Calculated properties

Q: What does MACE-MPA-0+D3(BJ) (machine-learned potential) give for a 2D slab of Bi2InSbTe6 (Pm, monoclinic) (1 layer)?
A: The cleavage energy is 0.48 J/m^2.

Task: estimate the r²SCAN+rVV10 result for a 2D slab of As2O3 (Fdd2, orthorhombic) (2 layers).
Answer: ionization potential (IP) 6.23 eV

Q: What does GGA-PBEsol give for Au at the Cd position (AuCd) (next to 1 S and 3 Se) in Cd4S2SeTe (P3m1, trigonal) (1 in 16)?
A: The ΔE_sub is 1.86 eV.

Q: What does r²SCAN give for Y4Bi3Sb (Pm-3m, cubic)?
A: The bulk modulus K is 60 GPa.

Q: What does GGA-PBE give for the (010) CdZnTe2 surface (Cm, monoclinic) (8.8 Å film)?
A: The ionization potential (IP) is 5.22 eV.

Q: What does rSCAN give for AuHg3SO (Pmm2, orthorhombic) (remark: doubtful)?
A: The density of states N(E) averaged over approximately EF ± 0.4 eV is 0.355 states/eV per atom.

Q: What does revPBE give for AuAg (Pmmn)?
A: The density of states N(E) averaged over approximately EF ± 0.2 eV is 0.292 states/eV per atom.

Task: estimate the PET-OMat-S (machine-learned potential) result for Nb2CN (P3m1, trigonal).
Answer: V/N 14.0 Å³ per atom

Q: What does revTPSS give for a neutral Ca-on-Sr antisite (CaSr) in SrCaSi (Pnma, orthorhombic) (24-atom cell)?
A: The computed maximum gap around the Fermi energy is 0.478 eV and the computed electronic gap between occupied and empty levels is 0.478 eV.

Q: What does HSE06@PBE give for the (100) surface of Na4ZrCO6 (C2) (9.3 Å film)?
A: The electron affinity (EA) is 1.28 eV.

When Te (P3121) is measured, the ionisation energy is 4.9 eV (photoemission threshold).
Q: What does HSE03 give for the (10-11) Te-I surface (9.5 Å film) (remark: doubtful: the step to a band edge, which was taken from another method's bands, may not hold here)?
A: The ionization potential (IP) is 4.75 eV.

Task: estimate the PET-OMat-S (machine-learned potential) result for PtNiGeSi (Pmn21, orthorhombic).
Answer: E_f -0.46 eV per atom

Task: estimate the GGA-PBEsol result for the (110) YScN2 surface (P4/mmm, tetragonal) (11.7 Å film).
Answer: surface formation energy 1.04 J/m^2

In experiments on As2Se3 (P21/c), the volume is 25.93 Å³/atom (diffraction).
Q: What does PBE+D3 give for As2Se3 (P21/c, monoclinic)?
A: The V/N is 26.2 Å³ per atom.

Task: estimate the GGA-PBEsol result for a (10-10) film of Ta2C (about 8 Å thick).
Answer: density of states N(E) averaged over approximately EF ± 0.2 eV 0.860 states/eV per atom

Q: What does GGA-PBEsol give for the (11-20) InAlN2 surface (R-3m, rhombohedral) (7.7 Å film)?
A: The WF is 4.41 eV.